1. monoclinic ordered PbS0.375Se0.625 (Pm, No. 6), +1.6% biaxial strain in the (001) plane, other dimensions held: DFT-PBEsol hole conductivity effective mass (directional harmonic mean) 0.137 m₀
2. rhombohedral Hf3Ni4 (R-3, No. 148): DFT-PBE volumetric mass density 11.89 g/cc, mean nearest-neighbour distance 2.554 Å, unit cell dimension a 11.92 Å, cell length c 5.243 Å, average nearest-neighbor distance at the 10-coordinate Hf site 2.762 Å
3. orthorhombic NbV3O8 (Cmmm, No. 65): DFT-PBE distance from vanadium to the furthest atom in its first coordination sphere 1.991 Å
4. tetragonal ordered PbSe0.5Te0.5 (P4mm, No. 99): MACE-MPA-0 (machine-learned potential) lowest ω_opt(Γ) (< 0 if imaginary) -40.36 cm⁻¹
5. Pd3Au3Sn2 (Pmm2), -1.6% biaxial strain in the (001) plane: DFT-PBEsol DOS within ~0.2 eV of EF 0.421 states/eV per atom, E_strain 2.640 meV per atom, avg. in-plane stress (+ = tension) -1.331 GPa
6. CdHgZnS3 (P3m1), +2.25% shear strain between [1-100] and [11-20]: DFT-PBEsol mean nearest-neighbour distance 2.422 Å, shortest bond length from Cd to its first coordination sphere 2.494 Å, distance from cadmium to the furthest atom in its first coordination sphere 2.497 Å
7. cubic ordered MgSe0.75S0.25 (Pm-3m, No. 221), +2.4% shear strain between [001] and [110]: GW (G₀W₀@PBE) theoretical electronic band gap 2.86 eV
8. trigonal ordered W0.5Mo0.5Se2 (P-3m1, No. 164): GFN1-xTB (tight binding) (remark: doubtful: it relaxed to a cell whose proportions differ from the given one's by over 8%) average electron effective mass 1.12 m₀
9. B1 LuS: PBE+D3 DOS within ~0.2 eV of EF 0.413 states/eV per atom, mean magnitude of the group velocity on the Fermi surface 9.492 10⁵ m/s
10. monoclinic CdMgW2O8 (P2, No. 3): DFT-PBE V/N 12.2 A^3/atom
11. monoclinic ordered Sn0.375Si0.625 (C2/c, No. 15), -3.6% uniaxial strain along [100], other dimensions held: DFT (LDA) (remark: doubtful: the gap is so narrow that the bands may be inverted) hole conductivity effective mass (directional harmonic mean) 0.174 m₀
12. monoclinic NbWSi4 (C2/m, No. 12), +0.75% biaxial strain in the (100) plane: PET-OMat-S (machine-learned potential) E_strain 2.401 meV per atom, avg. in-plane stress (+ = tension) 3.354 GPa
13. rhombohedral In2BAl2N5 (R3m, No. 160): PET-OMat-S (machine-learned potential) formation energy -0.43 eV per atom
14. rhombohedral YSc2In2N5 (R-3m, No. 166), +1.6% biaxial strain in the (0001) plane, other dimensions held: DFT-PBE average electron effective mass 0.36 m₀
15. hexagonal SbVSe4 (P-6m2, No. 187), +3% biaxial strain in the (11-20) plane: DFT (LDA) DOS within ~0.2 eV of EF 0.426 states/eV per atom, near-EF spin polarization -22.32 %, highest spin magnetic moment among all atomic sites 1.197 μ_B
16. orthorhombic Tl2NCl (Pmn2_1, No. 31): DFT (LDA) V/N 22.6 A^3/atom
17. trigonal Ru2Mo (P-3m1, No. 164): rSCAN DOS within ~0.2 eV of EF 0.923 states/eV per atom, mean magnitude of the group velocity on the Fermi surface 4.111 10⁵ m/s
18. LuScTa2O8 (I-4): DFT-PBE volumetric mass density 8.462 g/cc, mean nearest-neighbour distance 1.958 Å, unit cell dimension a 5.101 Å, cell length c 10.71 Å, average nearest-neighbor distance at the 8-coordinate Lu site 2.299 Å
19. tetragonal Sb2AlAs3 (I-4m2, No. 119), on the lattice of In2AlAs3: DFT-PBEsol DOS within ~0.2 eV of EF 0.409 states/eV per atom
20. half-Heusler NiMnSb (F-43m): DFT-PBE net magnetic moment μ 1.33 μB per atom [experiment: saturation moment per atom 1.33 μB (C1_b half-Heusler)]
21. monoclinic In2AlPSb2 (Cm, No. 8): DFT-PBE shortest bond length from P to its first coordination sphere 2.434 Å, distance from phosphorus to the furthest atom in its first coordination sphere 2.659 Å
22. Na2FeO4 (Cmcm), spins alternating (001) planes: DFT-HSE06 net magnetic moment μ 0.00 μB per atom
23. cubic EuNbO3 (Pm-3m, No. 221): DFT-r2SCAN net magnetic moment μ 1.33 μB per atom
24. half-Heusler TiPtSn: DFT-PBEsol V/N 19.4 A^3/atom [experiment: volume 19.48 Å³/atom (diffraction)]